Task: estimate the HSEsol result for KAg₂AsO₄ (I4̄2m, tetragonal).
Answer: theoretical bandgap 1.77 eV

Q: What does Boltzmann equation in r2SCAN give for Th2S3-type Ti₂O₃?
A: The proportion of κL due to wave-like phonon tunnelling at 300 K (Boltzmann equation, r2SCAN) is 2.13 %, the ratio of κL in the most conductive direction to that in the least conductive at 300 K (Boltzmann transport, r²SCAN) is 1.85, the lattice thermal conductivity along the least conductive direction at 300 K (BTE, r2SCAN) is 14.12 W m⁻¹ K⁻¹, the r2SCAN BTE mode-averaged phonon linewidth normalized by frequency at 300 K is 0.63 % and the r2SCAN direction-averaged lattice thermal conductivity κL at 300 K is 18.71 W m⁻¹ K⁻¹.
Measurements on Ti2O3 (corundum type, R-3c) find a thermal conductivity of 4.4 W/(m K) (298 K, lattice part).

Task: estimate the r2SCAN, with independent particles result for ZrCu₄Ag (F4̄3m, cubic).
Answer: extinction coefficient k of the film at 248 nm 2.18 and thin-film refractive index (n) at λ = 248 nm 1.98

Task: estimate the r2SCAN meta-GGA result for MoMn₂B₄ (Immm, orthorhombic).
Answer: mean atomic volume 8.5 Å^3/atom

Q: What does r2SCAN+rVV10 give for Ga₆SnTe₁₀ (201) (C2, monoclinic) (remark: may be polar)?
A: The surface energy γ is 0.38 J/m2.

Task: estimate the Eliashberg theory (on r2SCAN's linear response, with PBEsol's spin-orbit correction) result for LaHf₂Ir₂ (I4/mmm, tetragonal).
Answer: electron–phonon coupling constant times mean square phonon energy 80.5 meV² and logarithmic average phonon frequency ω_log in r2SCAN, including any spin-orbit correction 9.4 meV

Q: What does HSE06 hybrid DFT give for LiNbO2 (P63/mmc)?
A: The mean atomic volume is 9.4 Å^3/atom.
Experimentally, LiNbO2 (P63/mmc) has a volume of 9.66 Å³/atom (diffraction).

Task: estimate the strained cells' levels (r2SCAN, without spin-orbit coupling) result for ZnS (P6₂22, hexagonal).
Answer: CBM deformation potential E_def 8.0 eV

Task: estimate the r2SCAN meta-GGA result for OsSb₄ (C2/m, monoclinic).
Answer: mean atomic volume 26.7 Å^3/atom

Task: estimate the HSE06 hybrid DFT result for BiSb₂Te₃ (P3̄m1, trigonal).
Answer: net spin moment 0.00 μ_B/atom

Task: estimate the r2SCAN meta-GGA result for ZnNi₄O₅ (C2/m, monoclinic).
Answer: net spin moment 0.00 μ_B/atom

Q: What does a learned potential, harmonic, on a structure that the potential relaxed and DFT didn't give for ordered Hf₁.₅Zr₀.₅C (R3̄m, rhombohedral) (element: Hf)?
A: The frequency of the softest zone-centre optic mode with a machine-learning interatomic potential (negative when imaginary) is 116 1/cm, the highest Γ-point phonon frequency without LO-TO splitting (machine-learning potential) is 620 1/cm, the lowest phonon frequency at cell-doubling wavevectors from a machine-learning potential (negative if imaginary) is 45 1/cm, the frequency of the most unstable phonon mode with a machine-learned interatomic potential (negative, or 0 if all modes are stable) is 0 1/cm, the highest phonon wavenumber calculated with a machine-learning force field is 622 1/cm and the mean phonon frequency ⟨ω⟩ (MLIP) is 290 1/cm.

Q: What does r2SCAN+rVV10 give for ullmannite-type BiIrSe?
A: The net spin moment is 0.00 μ_B/atom.

Q: What does a fit to the RPA's screening (on r2SCAN's bands) give for Na₃WN₃ (Cc, monoclinic)?
A: The range-separation parameter is 1.21 Å⁻¹.

Task: estimate the r2SCAN+DMFT at 600 K with a fixed double counting, paramagnetic, with an assumed rate for phonons result for Mn₆AlGe (P4/mmm, tetragonal).
Answer: dc resistivity ρ at T = 600 K (DMFT) 182 μΩ-cm and DMFT Seebeck coefficient at 600 K 3.8 μV/K

Q: What does HSE06 hybrid DFT give for Ti₃WN₄ (Pm3̄m, cubic)?
A: The mean atomic volume is 9.4 Å^3/atom.